alpha-BiBr (C2/m): theory against experiment

Band gap
- calculated, r2SCAN+rVV10: 0.74 eV
- calculated, DFT-HSE06: 1.01 eV
- calculated, r2SCAN+D4: 0.82 eV
- lab: 0.22 eV (infrared absorption at room temperature)
- lab: 0.26 eV (4.2 K, scanning tunnelling spectroscopy away from step edges)

Volume
- calculated, r2SCAN+D4: 35.42 Å³/atom
- calculated, r2SCAN+rVV10: 34.65 Å³/atom
- lab: 33.90 Å³/atom (diffraction)